Task: estimate the r2SCAN+rVV10 result for Rb2PbBr2Cl4 in I4/mmm.
Answer: density 4.09 g/cm3, energy relative to the most stable decomposition products 30 meV atom⁻¹ and cohesive energy Ec 2.94 eV per atom

Task: estimate the r2SCAN result for double perovskite Ca2CrReO6.
Answer: density 6.15 g/cm3, energy relative to the most stable decomposition products -22 meV atom⁻¹, cohesive energy Ec 5.82 eV per atom and DOS at EF 0.15 per eV per atom

Q: What does HSE06 give for orthorhombic CoAsS3 in Pnma, No. 62?
A: The calculated bandgap is 1.67 eV.

Task: estimate the PBE result for Y4Cu3O4Se4 in P-42m.
Answer: volume 17.5 Å³ per atom

Q: What does r2SCAN give for orthorhombic Cr3O4 in Immm, No. 71?
A: The heat of formation is -2.08 eV per atom.
Measurements on Cr3O4 (phase not stated) find a formation enthalpy of -1417.5 kJ/mol (298 K).

Task: estimate the PBE result for orthorhombic Ir2PbB2 in Fddd, No. 70.
Answer: density 13.24 g/cm3, energy relative to the most stable decomposition products 82 meV atom⁻¹, cohesive energy Ec 6.11 eV per atom and DOS at EF 0.26 per eV per atom

Task: estimate the HSE06 result for rhombohedral KLiB2O3F2 in R32, No. 155.
Answer: calculated min. direct gap 7.52 eV, density 2.50 g/cm3 and energy relative to the most stable decomposition products 64 meV atom⁻¹

Task: estimate the r2SCAN result for cubic Rb2TlAlH6 in Fm-3m, No. 225.
Answer: volume 15.9 Å³ per atom

Task: estimate the HSE06 result for monoclinic PN2H in C2, No. 5.
Answer: calculated min. direct gap 5.39 eV

Task: estimate the r2SCAN result for rhombohedral Li2NiMn3O8 in R-3m, No. 166.
Answer: heat of formation -2.04 eV per atom

Q: What does r2SCAN give for orthorhombic CoZnGe in Pnma, No. 62?
A: The heat of formation is 0.06 eV per atom.

Q: What does r2SCAN give for tetragonal ordered Be3As1.5P0.5 in P42/nmc, No. 137?
A: The calculated min. direct gap is 0.88 eV.

Q: What does PBEsol+DMFT at 600 K with a fixed double counting give for hexagonal ThCo4B in P6/mmm, No. 191 (double counting: fixed, kelvin: 600)?
A: The relative DMFT spectral weight of the magnetic ions at the poorer gap edge (taken as 0 for no gap or a gap set by a wide band) is 0.0 %.

Task: estimate the r2SCAN result for monoclinic Sr2NbN3 in C2/c, No. 15.
Answer: density 4.85 g/cm3 and energy relative to the most stable decomposition products -203 meV atom⁻¹

Task: estimate the HSE06 result for orthorhombic MgBeTe2 in Pna21, No. 33.
Answer: calculated bandgap 3.25 eV

Q: What does HSE06 give for CsRb2NaW2O8 in P-3m1?
A: The calculated bandgap is 6.50 eV.

Task: estimate the r2SCAN+rVV10 result for AuScSe2 in R-3m.
Answer: shear modulus 13 GPa and elastic modulus 35 GPa

Task: estimate the r2SCAN result for Hf3MnIr2 in Cmmm.
Answer: average binding energy Eb of H in the voids of the host lattice 0.13 eV per atom, ΔV/V0 on H insertion 2.2 %, moles of H atoms taken up per mole of host formula units 1, energy above competing phases after full H insertion 110 meV atom⁻¹ and average binding energy of inserted H 0.13 eV

Task: estimate the r2SCAN+U result for rhombohedral MnTcO3 in R3, No. 146.
Answer: density 5.90 g/cm3

Task: estimate the r2SCAN+rVV10 result for orthorhombic NaIn4Br5 in Immm, No. 71.
Answer: magnetic moment 0.00 μ_B/atom

Task: estimate the r2SCAN result for GdPt2 in P63/mmc.
Answer: volume 19.0 Å³ per atom
As measured, GdPt2 (Fd-3m) has a volume of 18.54 Å³/atom (diffraction).

Q: What does r2SCAN give for tetragonal Pd2AgAs in P4/mmm, No. 123?
A: The volume is 16.0 Å³ per atom.

Task: estimate the r2SCAN result for rhombohedral CsAlTi2O6 in R3m, No. 160.
Answer: volume 14.0 Å³ per atom

Q: What does r2SCAN+U+rVV10 fit to orders, mean field give for perovskite KVF3 in Pm-3m, No. 221?
A: The mean-field Néel temperature T_N from energy mapping is 152 K.